Simulation summary

PBE run on Ni2ReSn [Fm-3m] (remark: doubtful: the cell is unstable against strain in DFT) finished: c11 = 177.9 GPa, c12 = 198.1 GPa, c44 = 80.09 GPa
rigid-ion Morse (force field) run on Ba2ZrTiO6 [No. 99], (110)-plane biaxial strain: -2% (remark: doubtful; without LO-TO splitting) finished: top zone-centre optical mode = 978 cm-1
PET-MAD-S 1.6 (machine-learned potential) run on hexagonal lithium iodide finished: average volume per atom = 32.6 A^3/atom [experiment: LiI (Fm-3m): volume = 27.00 Å³/atom (diffraction)]
PBE0@PBE run on Al8Te3Se3S2 [No. 6] finished: calculated band gap = 2.24 eV
r2SCAN run on Hf3Nb3Al6C10 [No. 164] finished: density of states within about 0.4 eV of the Fermi energy = 0.189 states/eV per atom
PBEsol+D3(BJ) run on InAlPAs [No. 25] finished: m_e* = 0.10 m₀
PBEsol run on Ti6VSiC4 [P-6m2], +3% biaxial strain in the (10-10) plane finished: average volume per atom = 12.4 A^3/atom
GW (G₀W₀@PBE) run on wurtzite gallium nitride, (0001)-plane biaxial strain: +4.5% finished: calculated band gap = 1.77 eV [experiment: unstrained GaN (P63mc): band gap = 3.39 eV (300 K)]
rSCAN run on NiAsSe [No. 198], external pressure of 16 GPa finished: calculated band gap = 0.00 eV
PBEsol run on η-diiron carbide, (100)-plane biaxial strain: -1.5% (remark: doubtful) finished: strain energy = 4.538 meV atom⁻¹
PBE+D3 run on Al4P2AsSb [No. 25], +1% axial strain in the [010] direction finished: average volume per atom = 23.4 A^3/atom
LAK run on W2CoAl5 [No. 123], ε = +1.5% along [100], all other strain components zero finished: magnetic moment per atom = 0.25 μB per atom